DFT results

Hg$_{2}$ZnSeTe$_{2}$ (I-4m2) by PBEsol -> bulk modulus 47 GPa
Ti5HfCN5 (P3m1) by PBEsol -> bulk modulus 287 GPa
Ta$_{3}$MnRh$_{4}$ (I4/mmm) by PBEsol -> bulk modulus 240 GPa
zinc-blende MgSe (F-43m) by r²SCAN -> bulk modulus 50 GPa [measured: MgSe (Fm-3m): bulk modulus = 62.8 GPa (powder, energy-dispersive X-ray diffraction under pressure)]
ZrHfNbN$_{3}$ (P3m1) by MACE-MPA-0 (machine-learned potential) -> bulk modulus 275 GPa
TiTaWCu (F-43m) by PBEsol -> bulk modulus 200 GPa
ZrSi$_{4}$C$_{5}$ (P3m1) by SevenNet-0 (machine-learned potential) -> bulk modulus 201 GPa
ZrIrCoAl (F-43m) by HSE06 -> bulk modulus 182 GPa
Nb$_{4}$ZrS$_{9}$Te (P3m1) by rVV10 -> bulk modulus 44 GPa
CdGa$_{2}$SiO$_{6}$ (R3) by PBEsol -> bulk modulus 203 GPa
Sn4AsIBr4 (Cm) by PBEsol -> bulk modulus 17 GPa
Ni$_{3}$GaSi$_{2}$ (P6/mmm) by MACE-MPA-0 (machine-learned potential) -> bulk modulus 161 GPa